Q: What does DFT-PBEsol give for CrTiNbN3 (P3m1) (+0.75% biaxial strain in the (10-10) plane)?
A: The electronic density of states near the Fermi level (within about 0.2 eV) is 0.408 states/eV per atom, the spin polarization near E_F is -6.60 %, the maximum spin magnetic moment on a single atom is 1.984 μ_B, the E(ε) − E(0) is 1.621 meV/atom and the average in-plane normal stress (+ tensile, − compressive) is 3.877 GPa.

Task: estimate the DFT-r2SCAN result for Mn2B2Ge (No. 65).
Answer: electronic density of states near the Fermi level (within about 0.2 eV) 0.570 states/eV per atom, spin polarization near E_F 8.72 % and maximum spin magnetic moment on a single atom 1.490 μ_B

Q: What does DFT (LDA) give for Ta5Mo (No. 65) (at p = 12 GPa)?
A: The electronic density of states near the Fermi level (within about 0.2 eV) is 1.078 states/eV per atom.

Task: estimate the HISS result for Ni3Co (No. 194) (ε_biax = -1.2% in the (0001) plane) (remark: doubtful: the run may have ended in a false, metastable or unconverged electronic or spin state).
Answer: electronic density of states near the Fermi level (within about 0.2 eV) 0.439 states/eV per atom, spin polarization near E_F -61.01 % and maximum spin magnetic moment on a single atom 2.275 μ_B
In the lab, unstrained Ni3Co (alloy, Fm-3m) shows an ordered moment of 1.9 μB (for Co, neutron diffuse scattering).

Task: estimate the vdW-DF2 result for La3Zn2In4 (No. 12).
Answer: electronic density of states near the Fermi level (within about 0.2 eV) 0.722 states/eV per atom

Task: estimate the optB86b-vdW result for Rh4Zn3Sb (I4/mmm).
Answer: electronic density of states near the Fermi level (within about 0.2 eV) 0.220 states/eV per atom

Q: What does DFT (LDA) give for W3Co4Ag (No. 156)?
A: The electronic density of states near the Fermi level (within about 0.2 eV) is 1.072 states/eV per atom, the spin polarization near E_F is -29.73 % and the maximum spin magnetic moment on a single atom is 1.572 μ_B.

Q: What does DFT-HSE06 give for Sc2TiIn (No. 123) (in the Sc2ZrIn lattice)?
A: The electronic density of states near the Fermi level (within about 0.2 eV) is 0.842 states/eV per atom, the mean Fermi velocity ⟨v_F⟩ is 3.774 10⁵ m/s, the VRH shear modulus G is 33.46 GPa, the Hill-averaged Young's modulus is 84.23 GPa, the single-crystal elastic constant C11 is 115.7 GPa and the single-crystal elastic constant C12 is 6.11 GPa.

Q: What does DFT-PBEsol give for Ru4NbC3N2 (R-3m) (on the lattice of Ti4NbC3N2)?
A: The electronic density of states near the Fermi level (within about 0.2 eV) is 0.688 states/eV per atom.

Task: estimate the DFT (LDA) result for IrCo3Ru (No. 160).
Answer: electronic density of states near the Fermi level (within about 0.2 eV) 1.409 states/eV per atom, spin polarization near E_F -11.35 % and maximum spin magnetic moment on a single atom 1.414 μ_B

Task: estimate the DFT-r2SCAN result for ZnRhSi2 (No. 59).
Answer: electronic density of states near the Fermi level (within about 0.2 eV) 0.281 states/eV per atom

Q: What does DFT-PBEsol give for CuNi2AuIn2 (No. 65) (-1.5% uniaxial strain parallel to [001])?
A: The electronic density of states near the Fermi level (within about 0.2 eV) is 0.581 states/eV per atom, the E(ε) − E(0) is 2.068 meV/atom and the applied uniaxial stress (σ > 0 for tension) is -2.587 GPa.